When FePd2Ni (space group P2/m) is calculated with PBEsol, the a-axis length is 4.504 Å, the b-axis lattice constant is 2.676 Å, the c-axis lattice parameter is 4.618 Å, the ρ is 10.41 g/cm^3, the mean nearest-neighbor separation is 2.608 Å and the conventional unit-cell parameter β is 110.2 deg.

We ran PET-OMat-S (machine-learned potential) on Ru4Cu3Al3 (space group Cm) and found that its bulk elastic modulus is 173 GPa.

When Ag2ZnSiSSe3 (space group Cm) (+2.4% biaxial strain in the (001) plane, other dimensions held) is calculated with LAK, the calculated band gap E_g is 1.47 eV.

We ran MGGAC on rhombohedral perovskite LaAlO3 (+2.4% shear strain between [1-100] and [11-20]) and found that its hole effective mass (harmonic mean over directions) is 1.525 m_e.

When cubic perovskite LaFeO3 is calculated with optB88-vdW+U+SOC (remark: doubtful: it includes the strain energy of another functional's geometry), the ΔE (vs. P4/mbm phase) is 45.55 meV/atom.

We ran r2SCAN on ThCr2Ge2 (space group I4/mmm) and found that its magnetic moment per atom is 0.00 μB per atom.

We ran r2SCAN on Sc8Fe3RuPd4 (space group I4/mmm) (at 9 GPa) and found that its calculated band gap E_g is 0.00 eV.

We ran PBEsol on CsK2OCl (space group P4/mbm) and found that its average electron effective mass is 0.38 m_e.

We ran MACE-MPA-0 (machine-learned potential) on LiBa4TaNb2O12 (space group I4/mmm) and found that its Voigt–Reuss–Hill shear modulus is 70.77 GPa, its modulus of elasticity (Hill average) is 176.2 GPa, its second-order elastic constant C11 is 201.9 GPa, its second-order elastic constant C12 is 74.66 GPa, its second-order elastic constant C13 is 72.92 GPa and its second-order elastic constant C33 is 192.1 GPa.

When body-centered cubic SF6 is calculated with GW (G0W0 from HSE06), the calculated band gap E_g is 13.38 eV.

We ran r2SCAN+D3(BJ) on C16H4Br4N4 (space group P-1) (+3.6% biaxial strain in the (100) plane) and found that its V/N is 14.1 Å^3/atom.

When ordered Ga0.5Al0.5Te (space group P-6m2) is calculated with rev-vdW-DF2, the hole effective mass (harmonic mean over directions) is 0.214 m_e, the Voigt–Reuss–Hill shear modulus is 15.39 GPa, the modulus of elasticity (Hill average) is 38.05 GPa, the second-order elastic constant C11 is 69.06 GPa and the second-order elastic constant C12 is 19.10 GPa.

We ran HISS on Gd6UO12 (space group R-3) (remark: doubtful) and found that its average electron effective mass is 8.64 m_e.

When IAtCl2 (space group P-1) is calculated with LDA, the calculated band gap E_g is 0.51 eV.

When Zr2Mn (space group I4/mmm) is calculated with PBEsol, the V/N is 17.6 Å^3/atom.

We ran r2SCAN on Ca2SiTe4 (space group P2_1/m) and found that its hole effective mass (harmonic mean over directions) is 0.428 m_e.

When TaAgCu4 (space group F-43m) (on the lattice of TaRhCu4) is calculated with PBEsol, the ν (Hill average) is 0.306, the longitudinal sound velocity v_l (polycrystalline) is 5.507 km s⁻¹, the speed of sound (shear waves, polycrystal) is 2.913 km s⁻¹ and the elastic Debye temperature θ_D is 418.5 K.

We ran AM05 on FeGa3 (space group P4_2/mnm) and found that its calculated direct gap E_g,dir is 0.636 eV.

When W2VS4Se2 (space group P3m1) (spins alternating (0001) planes) is calculated with rev-vdW-DF2, the a-axis length is 3.206 Å, the c-axis lattice parameter is 19.32 Å, the ρ is 6.803 g/cm^3 and the mean nearest-neighbor separation is 2.438 Å.

We ran r2SCAN+rVV10 on ordered Ge2ZnO2Br1.5Cl0.5 (space group P1) (at 8 GPa) and found that its longest center-to-vertex distance in the Cl coordination polyhedron is 2.425 Å and its relative change in volume ΔV/V_0 is -14.17 %.

We ran PET-OMat-S (machine-learned potential) on Pd2Ni (space group P-3m1) and found that its bulk elastic modulus is 170 GPa.

We ran revM11 on Cs2NaSbO4 (space group I-4) (at 1.5 GPa) and found that its calculated band gap E_g is 9.89 eV.

We ran PBEsol on Ag2CuAl (space group P4/mmm) and found that its lowest Γ-point phonon frequency excluding acoustic modes (imaginary reported as negative) is 88.53 cm⁻¹.

We ran HSE06 on MnCoNi14 (space group Amm2) (-1.2% uniaxial strain along [010]) and found that its calculated band gap E_g is 0.00 eV.

We ran PBEsol on Co7RhNi2 (space group P3m1) and found that its V/N is 10.8 Å^3/atom.

We ran r2SCAN on La6PAs5 (space group C2/m) (+4.5% shear strain between [001] and [010]) and found that its density of states within about 0.4 eV of the Fermi energy is 0.088 states/eV per atom, its elastic strain energy is 8.329 meV/atom and its τ is 2.007 GPa.

We ran r2SCAN on TaMoN (space group P4/nmm) and found that its a-axis length is 3.081 Å, its c-axis lattice parameter is 7.830 Å, its ρ is 12.99 g/cm^3, its mean nearest-neighbor separation is 2.196 Å, its shortest Mo–neighbor distance in the first coordination shell is 2.191 Å and its longest center-to-vertex distance in the Mo coordination polyhedron is 2.191 Å. In experiments on it, a = 3.081, c = 7.8 Å (Z phase, filled θ-CuTi type).

When C7H6N2 (space group P2_1) (at 0.5 GPa) is calculated with HSE06+D3 (remark: doubtful), the hole effective mass (harmonic mean over directions) is 5.454 m_e.

We ran HSE06+D3(BJ) on C8H6Br4 (space group P-1) and found that its calculated band gap E_g is 3.91 eV.

We ran HSE06@PBE on LaHfNO2 (space group Pmma) (at 5 GPa) and found that its calculated direct gap E_g,dir is 2.508 eV. In experiments on LaHfNO2 (Pnma) at ambient pressure, the band gap is 3.35 eV.

When WMo2VO8 (space group P2/m) is calculated with r2SCAN, the ΔH_f is -2.20 eV per atom.

When HfNbMoS6 (space group R3) is calculated with rVV10 (remark: not the ground state), the density of states within about 0.2 eV of the Fermi energy is 0.576 states/eV per atom, the spin polarization ratio near the Fermi energy is 4.90 %, the second-order elastic constant C11 is 46.51 GPa, the second-order elastic constant C12 is 71.81 GPa, the second-order elastic constant C13 is 14.43 GPa and the second-order elastic constant C33 is 53.04 GPa.